Simulation summary

Crystal  Space group  expt.  Method  Remark  Average volume per atom [A^3/atom]
B1 gadolinium monoarsenide  -  volume 25.08 Å³/atom (diffraction)  GGA-PBEsol  -  24
cubic Laves phase lanthanum dialuminide  #227  -  r²SCAN, at 300 K with vibrations  -  23
hcp cobalt metal  #194  volume 11.07 Å³/atom (diffraction)  PBE+D3  -  11
holmium ferrite  #62  volume 11.22 Å³/atom (diffraction)  GGA-PBE  -  11
dirhodium trioxide  #167  -  HSE  -  10
RbAuI₃  #12  volume 40.85 Å³/atom (295 K, diffraction)  r²SCAN+D4  -  41
iridium disulphide  #62  volume 16.54 Å³/atom (diffraction)  revTPSS  -  17
Tl₂Hg₃Se₄  #15  volume 27.26 Å³/atom (293 K, diffraction)  rVV10  -  30
dithallium tritelluride  #9  volume 32.91 Å³/atom (diffraction)  B3LYP  it relaxed far from the starting structure  45
Cs₂HgSn₃S₈  #19  volume 30.25 Å³/atom (293 K, diffraction)  GGA-PBEsol  -  30
CdP4  P21/c  volume 20.67 Å³/atom (diffraction)  r²SCAN+D3  -  20
monoclinic boron trisulfide  #14  volume 20.04 Å³/atom (diffraction)  revPBE  it relaxed far from the starting structure  42
Tl₂BiP₂S₇  #15  volume 25.30 Å³/atom (175 K, diffraction)  r²SCAN  -  27
Ba5In4Te4S7  Imm2  volume 31.43 Å³/atom (293 K, diffraction)  GGA-PBE  -  33
rhombohedral titanous fluoride  -  volume 14.53 Å³/atom (diffraction)  PBE+D3  -  15
β-Ag₈SnSe₆  -  volume 22.80 Å³/atom (diffraction)  OFR2  -  22